DFT results

DFT-PBEsol predicts that FePtPdNi in P2/m (under uniaxial strain of +4.5% in the [100] direction, other dimensions fixed) has a mean NN distance of 2.639 angstrom, a smallest first-neighbour distance of nickel of 2.639 angstrom and a maximum distance from Ni to its first-shell neighbors of 2.724 angstrom.

DFT (LDA) gives ordered PbS0.25Se0.75 in Pmm2 (remark: doubtful: the gap is so narrow that the bands may be inverted) a conduction-band effective mass of 0.13 m0.

DFT-PBE gives CaCl2-type VO2 in Pnnm a magnetic moment of 0.33 Bohr magnetons per atom.

rVV10 predicts that WPtSe4 in P2/m has a DOS within ~0.2 eV of EF of 0.561 states/eV per atom.

LAK gives Ru9Rh in P-6m2 (biaxially strained by -2% in the (0001) plane) a DOS within ~0.2 eV of EF of 0.789 states/eV per atom.

DFT (LDA) predicts that omega-Ta has a density ρ of 17.05 g cm⁻³, a mean NN distance of 2.678 angstrom, a lattice parameter along the a axis of 4.775 angstrom, a unit cell dimension c of 2.678 angstrom and a mean radius of the first coordination shell around the tantalum site of 2.949 angstrom. In the lab, Ta (Im-3m) shows a density of 16.65 g/cm³ (initial density of shock-compression samples).

MACE-MPA-0 (machine-learned potential) predicts that CuAl2B6 in R-3m has a mean atomic volume of 8.3 Å3/atom.

hybrid DFT (HSE06) gives wurtzite ZnS in P63mc a theoretical band-gap energy of 3.32 eV. Experiment gives ZnS (P63mc) a band gap of 3.91 eV (2H, 2 K, gap at Gamma).

DFT-PBE predicts that Ti4Co7Ge6 in Im-3m (under 4.5 GPa pressure) has a lattice parameter along the a axis of 7.596 angstrom, a density ρ of 7.880 g cm⁻³, a mean NN distance of 2.446 angstrom, a smallest first-neighbour distance of cobalt of 2.371 angstrom, a maximum distance from Co to its first-shell neighbors of 2.375 angstrom and a volume change of -2.413 %.

r²SCAN+rVV10 predicts that LaOBiS2 in P4/nmm (+0.75% uniaxial strain along [110]) has a conduction-band effective mass of 0.24 m0.

MACE-MPA-0 (machine-learned potential) gives Y2AlN3 in P-3m1 (at 8 GPa) a mean atomic volume of 12.1 Å3/atom.

EAM (force field) predicts that MoPt2 in Immm has a mean atomic volume of 15.4 Å3/atom. Experimentally, it has a volume of 15.06 Å³/atom (diffraction).

DFT-PBEsol predicts that W6Mo in Fmmm (ε_[010] = -0.75%, uniaxial) has a lattice parameter along the a axis of 3.154 angstrom, a cell parameter along the b axis of 4.416 angstrom, a unit cell dimension c of 31.30 angstrom, a density ρ of 18.27 g cm⁻³, a mean NN distance of 2.713 angstrom and a smallest first-neighbour distance of tungsten of 2.713 angstrom.

PBE+D3(BJ) predicts that Hf2ZrS6 in C2/m (-1% biaxial strain in the (001) plane) has a maximum distance from Hf to its first-shell neighbors of 2.530 angstrom and a (001) out-of-plane strain of 0.368 %.

MACE-MPA-0 (machine-learned potential) predicts that LiTaRu2 in Fm-3m has a polycrystalline shear modulus in the Voigt-Reuss-Hill approximation of 80.77 GPa, a VRH Young's modulus of 209.1 GPa, a c11 of 300.1 GPa, a c12 of 104.3 GPa, a c44 of 71.00 GPa and a ν_VRH of 0.294.

DFT-PBEsol gives CuAu-ordered In0.5Ga0.5Sb a mean atomic volume of 31.6 Å3/atom.

DFT-PBEsol predicts that Hf2ZrAl in Pmm2 (biaxially strained by -1.6% in the (010) plane) has a maximum distance from Zr to its first-shell neighbors of 3.170 angstrom and a (010) out-of-plane strain of 1.376 %.

PET-OMat-S (machine-learned potential) predicts that CoBC in P-6m2 has a ΔHf of 0.28 eV per atom.

RPBE predicts that Cd3HgSTe3 in Pm has a B0 of 39 GPa.

PET-OMAD-S (machine-learned potential) predicts that B2NP in R3m has a mean atomic volume of 8.7 Å3/atom.

r²SCAN+rVV10 predicts that NbSnS2Se2 in Cm (+5.4% shear deformation between [010] and [100]) has a DOS within ~0.2 eV of EF of 0.374 states/eV per atom.

DFT (LDA) gives CsPbF3 in I4/mcm a theoretical direct band gap of 2.942 eV.

PBE+D3(BJ) predicts that ordered SnS1.75Te0.25 in P3m1 (biaxially strained by +1.5% in the (0001) plane) has a DOS within ~0.4 eV of EF of 0.151 states/eV per atom, an E(ε) − E(0) of 4.032 meV/atom and an average of the two in-plane principal stresses (tension taken as positive) of 1.909 GPa.

DFT (r2SCAN) predicts that cubic Li3Bi has a theoretical direct band gap of 1.565 eV.

PBE+D3(BJ) predicts that Hf2SSe3 in P3m1 (-0.5% biaxial strain in the (0001) plane) has a theoretical band-gap energy of 0.21 eV. In the lab, unstrained Hf2SSe3 (alloy, P-3m1) shows a band gap of 1.35 eV (300 K, optical absorption edge).

GFN1-xTB (tight binding) gives TiN (ε_[111] = -0.8%, uniaxial) a mean atomic volume of 9.1 Å3/atom. In the lab, unstrained TiN (Fm-3m) shows a volume of 9.49 Å³/atom (diffraction).

DFT-PBEsol predicts that ordered CdS0.5Se0.5 in P-4m2 (biaxially strained by +1.5% in the (001) plane) has a mean atomic volume of 26.7 Å3/atom.

BLYP gives Co3NiGe4 in R3 ((0001)-plane biaxial strain: +1.6%, cell clamped out of plane) (remark: doubtful: the k-mesh, or the interpolation on it, may be too coarse) a DOS within ~0.2 eV of EF of 0.471 states/eV per atom.

hybrid DFT (HSE06) predicts that a sheet of WMoO6 has a theoretical band-gap energy of 2.50 eV.

HSE06@PBE gives K3HI2 in P4/mmm a theoretical direct band gap of 4.551 eV.

DFT (r2SCAN) gives Nb2CrSi6 in C222 a theoretical band-gap energy of 0.00 eV.

DFT-PBEsol gives Sc2PbS4 in Pnma (-1.2% biaxial strain in the (001) plane) a maximum distance from S to its first-shell neighbors of 2.600 angstrom and a (001) out-of-plane strain of 1.008 %.